r2SCAN gives Sr2Re2O3N3 (R-3m, No. 166) a photon-energy span of the optically clear window above the lowest-lying plasmon mode of 0.00 eV, a hyperbolic bandwidth of 0.90 eV, a CIELAB chroma C*ab of 36, a CIELAB L* of 70, an a* value of -8 and a CIELAB b* of 35.
r²SCAN+rVV10 predicts that Lu2CCl2 (R-3m, No. 166) has a low-frequency dielectric constant of 21.0.
PET-OMat, Reuss's bound at 300 K, on a structure that the potential relaxed and DFT didn't predicts that Th2MoC2 (C2/m, No. 12) has a MLIP-predicted bulk modulus (Reuss average) at 300 K of 115.5 GPa.
r²SCAN+rVV10 predicts that BaMg2Sb2 (I4/mmm) has a net magnetic moment μ of 0.00 Bohr magnetons per atom.
r2SCAN predicts that LaFe4P12 (Im-3, No. 204) has an average volume per atom of 14.0 Å3/atom. When it is measured, the volume is 14.13 Å³/atom (diffraction).
r2SCAN gives alpha-trilithium antimonide a net magnetic moment μ of 0.00 Bohr magnetons per atom.
r²SCAN+rVV10 with spin-orbit coupling predicts that Cs4NaBi2 (R-3m, No. 166) (element: Bi) has a Bi EFG Vzz of 96.42 10²¹ V/m², an asymmetry parameter of the electric field gradient at the bismuth site of 0.00, a ²⁰⁹Bi quadrupole coupling constant of 983.9 MHz and a max ν_NQR(²⁰⁹Bi) of 164.0 MHz.
r2SCAN predicts that Ba3Al2Ge2 (Immm, No. 71) has a photon-energy span of the optically clear window above the lowest-lying plasmon mode of 0.00 eV, a hyperbolic bandwidth of 0.26 eV, a CIELAB chroma C*ab of 5, a CIELAB L* of 70, an a* value of 2 and a CIELAB b* of -4.
PBE predicts that PtGaAl (F-43m) (wavelength: 532, thickness: 10) has a minimum principal-axis plasma energy ħω_p,min of 8.00 eV, a reflectance at 532 nm of 69 %, a Q_LSP (−ε′/ε″) at 532 nm of 1.64, a CIELAB L* of 88, an a* value of -2 and a CIELAB b* of 45.
r2SCAN predicts that LuCoC2 (P4/nmm, No. 129) has a formation enthalpy of -0.31 eV/atom.
r2SCAN gives Lu2Rh (I4/mmm) a formation enthalpy of -0.63 eV/atom.
PBEsol predicts that Th3ScPb3Bi (Cm, No. 8) has a net magnetic moment μ of 0.00 Bohr magnetons per atom.
r2SCAN predicts that Li2PoCl6 (P-31m, No. 162) has a formation enthalpy of -1.38 eV/atom.
PBE predicts that CaPt4Si4 (I4/m, No. 87) has a net magnetic moment μ of 0.00 Bohr magnetons per atom.
r²SCAN+D4 predicts that titanium disulphide (R-3m, No. 166) has a minimum splitting between the top two valence bands near the VBM of 0.00 eV, a hole effective mass in the lightest direction of 0.17 m₀, a largest principal effective mass of holes of 7.10 m₀, a vertical energy spacing from the valence band edge to the next band below of 0.00 eV and an average in-plane electron effective mass of 0.53 m₀.
r²SCAN+rVV10 gives CaZn2N2 (P-3m1, No. 164) an average volume per atom of 12.1 Å3/atom.